First-principles data

Ta2WN3 (P-6m2)
functional: PET-MAD-S 1.6 (machine-learned potential)
Hill-averaged shear modulus GH: 175.6 GPa
Hill-averaged Young's modulus: 435.8 GPa
elastic modulus C11: 513.3 GPa
elastic modulus C12: 178.9 GPa
elastic modulus C13: 129.5 GPa
elastic modulus C33: 622.2 GPa

D022 NbNi3
functional: PET-OMAD-S (machine-learned potential)
Hill-averaged shear modulus GH: 98.62 GPa
Hill-averaged Young's modulus: 256.1 GPa
elastic modulus C11: 305.7 GPa
elastic modulus C12: 176.5 GPa
elastic modulus C13: 155.7 GPa
elastic modulus C33: 315.9 GPa

HgZn2S2Te (P3m1)
functional: Stillinger-Weber (force field)
Hill-averaged shear modulus GH: 31.99 GPa
Hill-averaged Young's modulus: 85.31 GPa
elastic modulus C11: 147.3 GPa
elastic modulus C12: 72.63 GPa
elastic modulus C13: 54.57 GPa
elastic modulus C33: 118.3 GPa

Hf2VN3 (P-3m1)
functional: PET-MAD-S 1.6 (machine-learned potential)
Hill-averaged shear modulus GH: 140.9 GPa
Hill-averaged Young's modulus: 355.3 GPa
elastic modulus C11: 416.0 GPa
elastic modulus C12: 152.3 GPa
elastic modulus C13: 168.2 GPa
elastic modulus C33: 417.6 GPa

wurtzite BP (P63mc)
functional: LDA
Hill-averaged shear modulus GH: 168.3 GPa
Hill-averaged Young's modulus: 382.5 GPa
elastic modulus C11: 425.1 GPa
elastic modulus C12: 65.71 GPa
elastic modulus C13: 29.15 GPa
lab value: BP (F-43m): shear modulus = 157 GPa (polycrystal, derived from nanoindentation modulus and X-ray bulk modulus), Young's modulus = 324 GPa

LiBeSb (P4/nmm)
functional: PET-OMAD-S (machine-learned potential)
Hill-averaged shear modulus GH: 21.72 GPa
Hill-averaged Young's modulus: 55.73 GPa
elastic modulus C11: 108.7 GPa
elastic modulus C12: 23.27 GPa
elastic modulus C13: 18.38 GPa
elastic modulus C33: 61.87 GPa

cubic perovskite CsCdF3
functional: PBEsol
Hill-averaged shear modulus GH: 26.45 GPa
Hill-averaged Young's modulus: 69.64 GPa
elastic modulus C11: 113.3 GPa
elastic modulus C12: 38.29 GPa
elastic modulus C44: 20.86 GPa
lab value: shear modulus = 28.5 GPa (single crystal), C11 = 107.8 GPa (elastic wave velocities), C12 = 40.5 GPa (elastic wave velocities), C44 = 25 GPa (elastic wave velocities)

TiRhAl2 (P3m1)
functional: PET-MAD-S 1.6 (machine-learned potential)
Hill-averaged shear modulus GH: 63.26 GPa
Hill-averaged Young's modulus: 160.9 GPa
elastic modulus C11: 187.0 GPa
elastic modulus C12: 59.04 GPa
elastic modulus C13: 78.81 GPa
elastic modulus C33: 277.1 GPa